1. LiAgCl2 [P63mc]: r2SCAN+rVV10 volume 18.8 Å³ per atom
2. LaTi2O4 [Cmcm]: r2SCAN meta-GGA volume 11.7 Å³ per atom
3. Sr2CaBr6 [Pnnm]: r2SCAN+rVV10 volume 35.4 Å³ per atom
4. Zr3Bi2Te [P63/mmc], no spin: r2SCAN meta-GGA volume 26.6 Å³ per atom
5. TiTe3 [P21/m]: rev-vdW-DF2 volume 26.9 Å³ per atom
6. CoRhPdZn [F-43m]: r2SCAN meta-GGA volume 13.5 Å³ per atom
7. Cs2PoI6 [Fm-3m]: r2SCAN+rVV10 volume 45.5 Å³ per atom [measured: volume = 45.52 Å³/atom (diffraction)]
8. dititanium oxide [Pnnm]: r2SCAN meta-GGA volume 12.0 Å³ per atom